crystal  space group  functional  E_form [eV per atom]  expt.
monoclinic Y₂UPu₃N₆  C2/m  r²SCAN  -1.74  -
tetragonal CsN₃  I4/mcm  r²SCAN  -0.19  formation enthalpy -9.915 kJ/mol (thermochemical measurement)
hexagonal HfTaNi₆  P6̄m2  r²SCAN  -0.41  -
trigonal CaPbHgCl₆  P3̄1c  r²SCAN+rVV10  -1.66  -
hexagonal BaRh₆B₄  P6/mmm  r²SCAN  -0.43  -
tetragonal Na₂BaCrO₄  I4̄2m  r²SCAN+U  -2.26  -
tetragonal SrAg₂Si₂  I4/mmm  r²SCAN  -0.31  -
tetragonal Th₂RuIr₃Si₄  P4̄m2  r²SCAN  -1.13  -